Calculated properties

CuAu2Ag6Sn3 in C2/m; DFT-HSE06; mean atomic volume 19 Å³/atom
In3ScZn2O8 in R-3m, #166; PBEsol+U; mean atomic volume 12 Å³/atom
HfSeTe in P3m1, +2.4% uniaxial strain along [11-20]; HSE06+D3(BJ); mean atomic volume 26 Å³/atom
ZnCdMg2Te4 in P-4m2, #115, 6 GPa; DFT-PBEsol; mean atomic volume 29 Å³/atom
CoTe in P63/mmc, #194; DFT-PBEsol; mean atomic volume 17 Å³/atom
Zn5CdS2Se4 in P1; HISS+SOC; mean atomic volume 22 Å³/atom
anatase-type SnO2; DFT-HSE06; mean atomic volume 14 Å³/atom; vs observed: SnO2 (P42/mnm): volume = 11.91 Å³/atom (diffraction)
LaIrH6 in R-3m, -2.4% biaxial strain in the (11-20) plane; MACE-MPA-0 (machine-learned potential); mean atomic volume 9 Å³/atom